Calculated properties

DFT-PBEsol predicts that KCd2InSe4 (space group No. 121) has a lowest optical phonon at the zone centre (negative if imaginary) of 32.05 cm⁻¹. DFT-PBEsol gives Al2ScZn (space group F-43m) (on the lattice of Mg2ScZn) (remark: doubtful) a density of states within about 0.2 eV of the Fermi level of 0.761 states/eV per atom and a mean Fermi velocity of 5.753 10⁵ m/s. DFT-PBEsol gives CuSn5 (space group Cmmm) a density of 7.697 g/cm³, a mean distance to the nearest neighbour of 2.960 Å, a lattice constant a of 5.381 Å, a lattice constant b of 15.83 Å, a lattice constant c of 3.329 Å and a mean distance from the Cu site to its 12 nearest neighbours of 3.168 Å. In experiments on CsGaSe2 (C2/c), a = 11.048 Å (293 K, powder X-ray diffraction, on the paper's own axes). DFT-r2SCAN predicts that CsGaSe2 (space group No. 15) has a density of 4.278 g/cm³, a mean distance to the nearest neighbour of 2.768 Å, a lattice constant a of 7.759 Å, a lattice constant b of 12.69 Å, a lattice constant c of 6.196 Å and a β of the conventional cell of 113.5 °. DFT-PBEsol predicts that FeCuS (space group No. 129) has a shear modulus (Hill average) of 32.73 GPa, a Young's modulus (Hill average) of 85.37 GPa, an elastic constant C11 of 248.6 GPa, an elastic constant C12 of 45.31 GPa, an elastic constant C13 of 31.24 GPa and an elastic constant C33 of 67.07 GPa. DFT-HSE06 predicts that In5Ga2P3As4 (space group No. 160) has a calculated smallest direct gap of 0.622 eV and a hole mass (harmonic mean over directions) of 0.148 m_e. mBJ gives MgCdO2 (space group R3m) (remark: doubtful) a hole mass (harmonic mean over directions) of 1.408 m_e. vdW-DF3-opt2 predicts that Ta2Si (space group No. 140) has a lowest optical phonon at the zone centre (negative if imaginary) of 104.9 cm⁻¹. MACE-MPA-0 (machine-learned potential) predicts that MoSi5Sn6 (space group No. 156) has a volume of 27.6 Å³/atom. DFT-PBEsol gives KBaAs (space group P63/mmc) an elastic Debye temperature of 206.0 K. DFT-r2SCAN gives TaNbNi (space group No. 46) a formation energy of -0.21 eV/atom. AM05+U+SOC gives BaMn2Sb2O (space group P4/mmm) (on the lattice of BaMn2As2O) a density of states within about 0.4 eV of the Fermi level of 0.382 states/eV per atom, a largest spin moment on one atom of 4.019 μB and a largest orbital moment on one atom, in size of 0.008 μB. PBEsol+SOC predicts that ScFeB2O6 (space group No. 148) (remark: not the ground state) has a calculated band gap of 0.56 eV. SCAN predicts that TiNbAu (space group P4/nmm) has a volume of 17.1 Å³/atom. DFT-PBEsol gives Ti2V2CN (space group No. 44) a resistivity at 300 K of 29.6 μΩ cm. DFT-r2SCAN predicts that BaSr2La (space group No. 123) has a formation energy of 0.11 eV/atom. DFT-r2SCAN predicts that Y2Ni2GeSi (space group No. 187) (remark: doubtful: it relaxed to a cell whose proportions differ from the given one's by over 8%) has a density of states within about 0.2 eV of the Fermi level of 0.901 states/eV per atom, a shear modulus (Hill average) of 43.16 GPa, a Young's modulus (Hill average) of 114.3 GPa, an elastic constant C11 of 189.6 GPa, an elastic constant C12 of 103.6 GPa and an elastic constant C13 of 82.04 GPa. DFT-PBEsol gives Rb2NaLiS2 (space group No. 115) a long-wavelength refractive index (mean over directions) of 1.938 and a birefringence (extraordinary less ordinary index) of -0.011. HSE03 predicts that Na2LiGaI4 (space group No. 139) (remark: doubtful: it includes the strain energy of another functional's geometry) has an energy of mixing from Na3GaI4 and Li3GaI4 in the I4/mmm structure of 2.982 meV/atom. DFT-r2SCAN gives Ba2CoZnO2Se2 (space group No. 156) (constrained to the Sr2CoZnO2Se2 lattice) a largest spin moment on one atom of 2.299 μB. DFT-r2SCAN predicts that AuCu2SbS4 (space group I-42m) (+1% uniaxial strain along [001]) has a volume of 20.7 Å³/atom. HSE06+D3 predicts that GeH3Cl (space group No. 36) has a lowest optical phonon at the zone centre (negative if imaginary) of 44.93 cm⁻¹. HSE06+D3(BJ) predicts that Ta2Se (space group No. 129) ((001)-plane biaxial strain: +1%) (remark: without LO-TO splitting) has a highest zone-center phonon of 235 cm-1. DFT-r2SCAN gives Ba2FeO2F2 (space group I4/mmm) (on the lattice of Sr2FeO2F2) a lowest optical phonon at the zone centre (negative if imaginary) of 104.0 cm⁻¹.